ScNbN2Br2 (Pmm2, No. 25), 2D sheet, 1L by HSE (remark: doubtful) -> IP 7.61 eV
K2S3(100) (Cmc21, No. 36), 7.3 Å slab by GGA-PBE -> IP 4.61 eV
galena (PbS) (Fm-3m, No. 225), (001) face, 15.1 Å slab by GGA-PBEsol -> IP 4.46 eV [experimental value: PbS (Fm-3m): ionisation energy 5 eV (photoemission threshold)]
PbZrBr6 (P312), sheet, 1 layer by HSE06@PBE -> IP 7.53 eV
ScN, film, in (110) orientation,, slab thickness of about 10 Å by revPBE -> IP 2.81 eV
WS2 (P63/mmc, No. 194), 2D sheet, 1L by PBE+D3(BJ) -> IP 5.69 eV [experimental value: WS2 (R3m): ionisation energy 5.74 eV (film, 1 layer)]
lonsdaleite (C), (10-11) face, H-capped slab of thickness 16.4 Å by HSE06@PBE -> IP 3.49 eV
orthorhombic GeS (Pnma), sheet, 2 layers by rev-vdW-DF2 -> IP 5.12 eV [experimental value: GeS (orthorhombic (GeS-type, Pnma)): ionisation energy 5.7 eV (photoemission)]
LiCuBr2(100) (Pmn21, No. 31), 6.0 Å slab by GGA-PBE -> IP 5.24 eV
InGaZnO4(11-20) (R3m, No. 160), 6.6 Å slab by r²SCAN -> IP 6.51 eV
TiPdSi(110) (F-43m, No. 216), 10.3 Å slab by WC -> IP 3.91 eV
As2Se3 (C2/m, No. 12), 2D sheet, 2 layers thick by PBE+D3(BJ) -> IP 5.18 eV
MgHg2S3(11-20) (P3m1, No. 156), 6.2 Å slab by PBEsol+D3(BJ) -> IP 5.80 eV
MoTe2, 2D sheet by GGA-PBE -> IP 4.88 eV
monoclinic Ga2O3(100), 17.9 Å slab by PBEsol+D3(BJ) -> IP 7.05 eV
monoclinic InGaO3 (C2/m), (100) surface, 19.1 Å film by r2SCANh -> IP 7.52 eV
ordered Ga0.6Al0.4P(11-20) (R3m, No. 160), 5.8 Å slab by GGA-PBE -> IP 5.54 eV
Ge2Sc2SeTe4(010) (Cm, No. 8), 5.8 Å slab by HSE -> IP 5.50 eV
stishovite (SiO2) (P42/mnm, No. 136), (001) face, 5.4 Å slab by GGA-PBE -> IP 7.94 eV [experimental value: SiO2 (amorphous): ionisation energy 9.4 eV]
K2HgAs(10-10) (P63/mmc, No. 194), 9.0 Å slab by GGA-PBE -> IP 2.34 eV
Sc2InN3(110) (I4/mmm, No. 139), 4.5 Å slab by LDA -> IP 4.32 eV
PbSnS2(010) (Amm2, No. 38), 8.2 Å slab by GGA-PBEsol -> IP 5.21 eV
rock salt InN(001) (Fm-3m, No. 225), 18.6 Å slab by r²SCAN -> IP 4.33 eV
PtF4 (Fdd2), (100) surface, 13.9 Å film by GGA-PBEsol -> IP 8.59 eV
SnGeSi4(010) (Imm2, No. 44), H-capped slab of thickness 6.1 Å by LDA -> IP 4.73 eV
marcasite-type OsP2(010) (Pnnm, No. 58), 11.8 Å slab by LDA -> IP 5.58 eV
SnSSe (C2/m), sheet, 1 layer by PBE0@PBE -> IP 7.04 eV
wurtzite ZnO(10-10) (P63mc, No. 186), 8.4 Å slab by GGA-PBE -> IP 5.81 eV [experimental value: ionisation energy 7.82 eV ((10-10) face)]
SnPbSTe(11-20) (R3m, No. 160), 4.4 Å slab by LDA -> IP 4.91 eV
wurtzite AlAs(11-20) (P63mc, No. 186), 16.0 Å slab by GGA-PBEsol -> IP 5.35 eV [experimental value: AlAs (F-43m): ionisation energy 6 eV]
In2AlAs3(100) (I-4m2, No. 119), 8.5 Å slab by GGA-PBE -> IP 4.99 eV
SnO2, film, in (001) orientation,, ≈8 Å thick, O → S substitution at the outermost O sites by HSE06+D3(BJ) -> IP 7.24 eV